Computed values

* ordered W₀.₅Mo₀.₅N (P3m1, No. 156): MS-PBEl density of states within about 0.2 eV of the Fermi level 0.650 states/eV per atom, mean Fermi velocity 3.767 10⁵ m/s, Drude plasma energy (mean over directions) 5.183 eV, Drude plasma energy (in the basal plane) 4.613 eV, Drude plasma energy (along c) 6.167 eV, resistivity times mean free path, ρλ (mean over directions) 9.136 10⁻¹⁶ Ω m²
* ZrIrBi (F-43m): r2SCAN+D3(BJ)+SOC mean electron mass 0.10 m_e
* Ba2SbNbO6 (C2/m): r2SCAN+D3(BJ)-ATM (remark: without LO-TO splitting) top optical phonon 738 cm-1
* Hg2OTe (Cm): MACE-MPA-0 (machine-learned potential) bulk modulus 43 GPa
* Rh3In (I4/mmm): rev-vdW-DF2 energy of formation -0.12 eV/atom
* Ca2AuO2Br (R-3m), -3% biaxial strain in the (0001) plane: r2SCAN lattice constant a 3.683 Å, lattice constant c 29.16 Å, density 5.656 g/cm³, mean distance to the nearest neighbour 2.260 Å, shortest distance from O to its first shell of neighbours 2.016 Å, longest distance from O to its first shell of neighbours 2.213 Å
* Ba₂CuAgCd₂S₅ (Cm, No. 8), +1.5% biaxial strain parallel to (001): PBEsol lowest optical phonon at the zone centre (negative if imaginary) 39.34 cm⁻¹
* KTl2InF4 (Pm): PBEsol energy of formation -1.91 eV/atom
* MgCd₂Se₂Te (Imm2, No. 44): PBEsol lattice constant a 4.375 Å, lattice constant b 13.11 Å, lattice constant c 6.174 Å, density 5.015 g/cm³, mean distance to the nearest neighbour 2.625 Å, mean distance from Se to its 4 nearest neighbours 2.627 Å
* MgAg3B (P63/mmc), on the lattice of MgRh3B: LAK density of states within about 0.2 eV of the Fermi level 0.184 states/eV per atom
* ordered Ba₀.₅Sr₀.₅MoO₄ (Pm, No. 6), +1.6% biaxial strain parallel to (100): PET-OMAD-S (machine-learned potential) (remark: without LO-TO splitting) top optical phonon 898 cm-1; vs lab value: unstrained Ba0.5Sr0.5MoO4 (alloy, I41/a): highest zone-centre phonon = 892 cm⁻¹ (FT-Raman)
* pyrochlore Lu2Ti2O7 (Fd-3m), at 4.5 GPa: PBEsol (remark: without LO-TO splitting) top optical phonon 806 cm-1
* Be₂PN₃ (Cmc2₁, No. 36): PET-MAD-S 1.6+D3(BJ) (machine-learned potential) energy of formation -1.25 eV/atom
* AgInGeTe₃S (P1, No. 1): HSE06 (remark: doubtful: it includes the strain energy of another functional's geometry) energy of mixing from AgInGeS4 and AgInGeTe4 in the I-4 structure 15.92 meV/atom
* NbOsBi (F4̄3m, No. 216): PBEsol bulk modulus 180 GPa
* Cs₂NaIrCl₆ (P3̄m1, No. 164): LDA+SOC (remark: doubtful) mean electron mass 1.52 m_e
* Pt₂Au (Immm, No. 71): r2SCAN density of states within about 0.2 eV of the Fermi level 1.274 states/eV per atom, mean Fermi velocity 3.606 10⁵ m/s, Drude plasma energy (mean over directions) 6.708 eV, resistivity times mean free path, ρλ (mean over directions) 6.094 10⁻¹⁶ Ω m²
* TiSe2 (P63mc), +0.8% biaxial strain in the (0001) plane: HSE06+D3(BJ) (remark: without LO-TO splitting) top optical phonon 346 cm-1
* BeHgGeSe₄ (I4̄, No. 82): HISS elastic constant C13 37.93 GPa, elastic constant C33 70.23 GPa, elastic constant C44 36.59 GPa, Poisson's ratio (Hill average) 0.261, longitudinal speed of sound in a polycrystal 3.736 km/s, transverse speed of sound in a polycrystal 2.126 km/s
* AgLaZnIn₂ (I4̄m2, No. 119): r2SCAN resistivity times mean free path, ρλ (along c) 13.18 10⁻¹⁶ Ω m²
* FeCuC5N6O (I4mm), -2.4% biaxial strain in the (001) plane: r2SCAN largest spin moment on one atom 0.713 μB, energy relative to the unstrained cell 13.61 meV/atom, mean in-plane stress, positive in tension -4.931 GPa
* CrVO4-type InPO4 (Cmcm): PBEsol volume 12.7 Å³/atom; vs lab value: volume = 11.75 Å³/atom (diffraction)
* SiCN₂ (Pmn2₁, No. 31), +2% biaxial strain parallel to (001): r2SCAN+D3(BJ)-ATM calculated band gap 2.04 eV
* LaCu₄In (F4̄3m, No. 216): PBEsol shear modulus (Hill average) 42.38 GPa, Young's modulus (Hill average) 112.2 GPa, elastic constant C11 149.7 GPa, elastic constant C12 84.75 GPa, elastic constant C44 50.63 GPa, Poisson's ratio (Hill average) 0.324